Formula  Space group  System  Method  Remark  Result  measured
FeIrPt₆  I4/mmm, no. 139  -  PET-OMat-S (machine-learned potential)  -  incompressibility 169 GPa  -
Mn₄NiAuN₂  P6̄m2, no. 187  -  r2SCAN  doubtful  average volume per atom 11.4 Å³ per atom  -
Pd₂Ni₂Zn₃ (101̄1)  R3̄m, no. 166  3.5 Å slab  r2SCAN  -  mean distance to the closest neighbouring atom 2.425 Å; extent of the slab's atomic coordinates along the surface normal 2.675 Å; minimum nearest-neighbour distance 2.405 Å  -
Sc4S4Se  P-1  -  r2SCAN  -  average volume per atom 20.4 Å³ per atom  -
Ga₃AlAsSb₃  P1, no. 1  neutral Al vacancy (V_Al), 32-atom cell, μi = μi(pure element)  BEEF-vdW  doubtful: it includes the strain energy of another functional's geometry  ΔEf 1.55 eV  -
MgRuCoGe (110)  F4̄3m, no. 216  6.3 Å slab  HSE06  doubtful: the cells may be in different spin or electronic states, so their differences needn't come from the stated change  workfunction 4.09 eV  -
YPtAg (010)  Cmcm, no. 63  19.0 Å slab  r²SCAN+SOC  -  workfunction 2.58 eV  -
Th2Zn17-type Y₂Co₁₇  -  Ir atom occupying a Co lattice site (Ir_Co) (14-fold site), site fraction 1/34  PBEsol  -  average DOS within approximately ±0.4 eV of the Fermi level 1.151 states/eV per atom; spin polarisation of the electronic states near the Fermi level -60.57 %; net μ_spin per cell 49.51 Bohr magnetons; largest atomic spin magnetic moment 1.686 Bohr magnetons  -
ordered In₀.₆Al₀.₄P (010)  Cm, no. 8  6.1 Å slab  HSEsol  doubtful: it includes the strain energy of another functional's geometry  surface energy γ 0.92 J m-2  -
Ba₂Au  I4/mmm, no. 139  neutral Ba self-interstitial (Baᵢ), Ba-rich case, periodic cell with 27 atoms  r2SCAN  -  ΔEf 2.16 eV  -
magnesium acetylide (100)  P4₂/mnm, no. 136  15.7 Å slab  HSE06  -  calculated direct band gap 3.810 eV  -
ScPd₅Si  P4/mmm, no. 123  Pb atom occupying a Si lattice site (Pb_Si), site fraction 1/4  HSE06  -  average DOS within approximately ±0.4 eV of the Fermi level 0.164 states/eV per atom  -
Ag2Cu2TeO6  -  (010) film, about 9 Å thick (on the ordered crystal's own axes)  HSE06  not the ground state  largest atomic spin magnetic moment 0.738 Bohr magnetons  -
MgLaRhSi₂  I4̄m2, no. 119  Al atom occupying a Si lattice site (Al_Si), site fraction 1/10  r²SCAN+SOC  -  energy of substitution 0.87 eV  -
Ti2WGe2  P4/mbm  (100) surface, 13.2 Å film  PBEsol  -  surface energy γ 2.41 J m-2  -
strontium pyrovanadate  C2/m, no. 12  -  PBEsol  -  calculated widest DOS gap near the Fermi level EF 3.297 eV; calculated electronic gap between occupied and empty levels 3.297 eV  Sr2V2O7 (P-1): band gap = 2.97 eV (powder, UV-visible absorption edge)
Ca₂Zn₆Si₃  P31m, no. 157  neutral Ca-on-Zn antisite (Ca_Zn) (7-fold site), cell size N_atoms = 33  r2SCAN  -  mean outward relaxation of the nearest neighbours around the defect 0.143 Å; maximum host-atom displacement Δr_max 0.247 Å  -
LaPdCd (101̄0)  P6̄2m, no. 189  13.2 Å slab  HSE06  -  average DOS within approximately ±0.2 eV of the Fermi level 0.659 states/eV per atom  -
HfTiRh₂Si₂  Pmn2₁, no. 31  -  r²SCAN+SOC  -  formation energy from the elements -1.07 eV atom⁻¹  -
Fe2CoGe  F-43m  Mo substituting for Ge, 12.5% Mo  r2SCAN  -  average DOS within approximately ±0.4 eV of the Fermi level 0.575 states/eV per atom; spin polarisation of the electronic states near the Fermi level -32.71 %; net μ_spin per cell 46.66 Bohr magnetons; largest atomic spin magnetic moment 2.951 Bohr magnetons  -
Mg3Pt3In2  P63/mcm  neutral B interstitial, 32-atom cell, from the pure elements  MACE-MPA-0 (machine-learned potential)  -  ΔEf 0.90 eV  -
Nb₆MoRu  I4/mmm, no. 139  -  HSE06  -  calculated energy band gap 0.00 eV  -
V₂W  Fd3̄m, no. 227  Fe atom occupying a W lattice site (Fe_W), 25% Fe doping  TM  -  average DOS within approximately ±0.4 eV of the Fermi level 0.785 states/eV per atom; spin polarisation of the electronic states near the Fermi level 23.09 %; net μ_spin per cell 2.945 Bohr magnetons; largest atomic spin magnetic moment 2.533 Bohr magnetons  -
Sr₂FeRuO₆  Fm3̄m, no. 225  -  HSE06  -  incompressibility 178 GPa  -
Fe₆GaGe  Amm2, no. 38  -  PBEsol  -  crystal density 8.494 g/cm³; mean distance to the closest neighbouring atom 2.486 Å; average distance d_avg from Ge to the 12 nearest atoms 2.560 Å; average distance d_avg from Ga to the 12 nearest atoms 2.561 Å  -
Co5NiCu  R3m  -  PBEsol  -  frequency of the lowest Γ-point optical mode (negative values denote imaginary frequencies) 67.18 1/cm  -
V₉Mo₂ (110)  C2/m, no. 12  11.9 Å slab  PBEsol  -  surface energy γ 3.06 J m-2  -
LaScRhSi₂  I4̄m2, no. 119  Sn atom occupying a Si lattice site (Sn_Si), site fraction 1/10  vdW-DF-cx  doubtful: it includes the strain energy of another functional's geometry  energy of substitution 0.64 eV  -
Mn4ZnN3  P63/mmc  O substituting for N (site 1 of 2), 16.7% O  PBEsol+DMFT  -  maximum dynamically screened moment of a d shell in the paramagnetic state 4.590 Bohr magnetons; largest instantaneous d-electron local moment 4.635 Bohr magnetons  -
Hf4Zr3Ti  Pmn21  (010) surface, 12.6 Å film  HSE06  doubtful: it includes the strain energy of another functional's geometry  surface energy γ 1.94 J m-2  -
Ga₄N₃P  Pmn2₁, no. 31  neutral Ga vacancy (V_Ga) (site 3 of 3), 32-atom cell, μi = μi(pure element)  PET-OMat-S (machine-learned potential)  -  ΔEf 5.45 eV  -
ordered Mg₀.₅Cd₀.₅Te (112̄0)  R3m, no. 160  11.4 Å slab  mBEEF  -  calculated direct band gap 2.250 eV  -